Calculated properties

- tetragonal Ni4Si in I4/m: r2SCAN modulus of rigidity 70 GPa, modulus of elasticity in tension 191 GPa
- monoclinic SiP2O7 in P21/c: r²SCAN+rVV10 modulus of rigidity 79 GPa, modulus of elasticity in tension 172 GPa
- tetragonal Cu2ErGa2 in I4/mmm: r2SCAN modulus of rigidity 35 GPa, modulus of elasticity in tension 95 GPa
- tetragonal NiZr2 in I4/mcm: PBEsol modulus of rigidity 25 GPa, modulus of elasticity in tension 69 GPa; vs experiment: NiZr2 (I4/mcm): Young's modulus = 76.82 GPa (polycrystal, film, nanoindentation)
- orthorhombic C4OsSc3 in Immm: r2SCAN modulus of rigidity 128 GPa, modulus of elasticity in tension 318 GPa
- tetragonal HI2Rb in I4/mcm: r2SCAN modulus of rigidity 5 GPa, modulus of elasticity in tension 14 GPa
- orthorhombic C2NaNdO6 in Pmc2_1: r²SCAN+rVV10 modulus of rigidity 38 GPa, modulus of elasticity in tension 100 GPa
- cubic InTcZr2 in Fm-3m: r2SCAN modulus of rigidity 39 GPa, modulus of elasticity in tension 106 GPa
- rhombohedral AlCo3Ge3Ni in R3: r2SCAN modulus of rigidity 94 GPa, modulus of elasticity in tension 240 GPa
- KPd2Se3 in R-3m: r2SCAN modulus of rigidity 13 GPa, modulus of elasticity in tension 33 GPa
- Pd2Si in P-62m: r2SCAN modulus of rigidity 53 GPa, modulus of elasticity in tension 146 GPa
- rhombohedral Cu4MgSc3 in R-3m: r2SCAN modulus of rigidity 47 GPa, modulus of elasticity in tension 121 GPa
- hexagonal CaCu9Mg2 in P6_3/mmc: r2SCAN modulus of rigidity 47 GPa, modulus of elasticity in tension 122 GPa
- K2HgSiTe4 in I-42m: r2SCAN modulus of rigidity 10 GPa, modulus of elasticity in tension 26 GPa
- orthorhombic Ge3Te4 in Pnma: r2SCAN modulus of rigidity 12 GPa, modulus of elasticity in tension 31 GPa
- monoclinic BrClTe2 in C2/m: r²SCAN+rVV10 modulus of rigidity 9 GPa, modulus of elasticity in tension 24 GPa